MACE-MPA-0 (machine-learned potential) run on InB2N2P [I-4m2] (remark: doubtful: it relaxed to a cell whose proportions differ from the given one's by over 8%) finished: B0 = 163 GPa
PET-OMAD-S (machine-learned potential) run on Cd₂TeS [P-4m2] finished: B0 = 48 GPa
DFT (PBEsol) run on SiO₂ [Cc] finished: B0 = 16 GPa; vs experiment: SiO2 (amorphous, fused quartz): bulk modulus 36.5 GPa (approximate)
MACE-MPA-0 (machine-learned potential) run on Ta₂WN₃ [P-62m] finished: B0 = 352 GPa
DFT (LDA) run on Al₃P₂N [Imm2] finished: B0 = 111 GPa
DFT (PBEsol) run on L21 HfCu₂Al finished: B0 = 147 GPa
DFT (PBEsol) run on MgZnSe₂ [R3m] finished: B0 = 55 GPa
PET-OMAD-S (machine-learned potential) run on SrRu₂P₂ [I4/mmm] finished: B0 = 88 GPa
DFT (PBEsol) run on Y₂InN₃ [P-3m1] finished: B0 = 172 GPa
DFT (PBEsol) run on Ta₂RuCu [I4/mmm] finished: B0 = 234 GPa
PET-OMAD-S (machine-learned potential) run on TiAg₂In [Fm-3m] finished: B0 = 109 GPa
DFT (PBEsol) run on SrCa [P4/mmm] finished: B0 = 15 GPa
DFT (PBEsol) run on MgAg₂Cd [Fm-3m] finished: B0 = 86 GPa
PET-MAD-S 1.6 (machine-learned potential) run on NbC [P63/mmc] finished: B0 = 304 GPa; vs experiment: NbC (Fm-3m): bulk modulus 300 GPa (ultrasonic)
DFT (PBEsol) run on BeMoO₄ [I-4] finished: B0 = 82 GPa
DFT (PBEsol) run on rocksalt BaTe [Fm-3m], +1% (110) biaxial strain finished: B0 = 30 GPa; vs experiment: unstrained BaTe (rock-salt, Fm-3m): bulk modulus 30.5 GPa
PET-OMAD-S (machine-learned potential) run on GeSiO₄ [I-4] finished: B0 = 26 GPa
DFT (PBEsol) run on Ti2MoB6 [R-3m] finished: B0 = 288 GPa
DFT (PBEsol) run on wurtzite AlN [P63mc] finished: B0 = 202 GPa; vs experiment: bulk modulus 200 GPa
PET-OMAD-S (machine-learned potential) run on Ca3NGe [Pm-3m] finished: B0 = 58 GPa
DFT (PBEsol) run on AlB2N2P [I-4m2] finished: B0 = 216 GPa
DFT (PBE) run on TaNbAl₆ [Cmmm] finished: B0 = 130 GPa
DFT (PBEsol) run on Al₂PSb [P-4m2] finished: B0 = 67 GPa
DFT (PBEsol) run on Cs₂GeCl₆ [Fm-3m] finished: B0 = 12 GPa
DFT (LDA) run on rock-salt RbI [Fm-3m] finished: B0 = 15 GPa; vs experiment: bulk modulus 10.6 GPa (rocksalt, 293 K)
DFT (PBEsol) run on NiAs-type NiSe finished: B0 = 138 GPa
DFT (PBEsol) run on niccolite (NiAs) finished: B0 = 155 GPa
PET-OMAD-S (machine-learned potential) run on ZnTe [R3m] finished: B0 = 49 GPa; vs experiment: ZnTe (F-43m): bulk modulus 51 GPa
DFT (r2SCAN) run on Ti₂RuCu [P4/mmm] finished: B0 = 180 GPa
DFT (r2SCAN) run on ZrTaAl₂ [P4/mmm] finished: B0 = 136 GPa
DFT (PBEsol) run on HgAl2S4 [I-4] finished: B0 = 41 GPa
EAM (force field) run on NiAl₅ [P4/mmm] finished: B0 = 81 GPa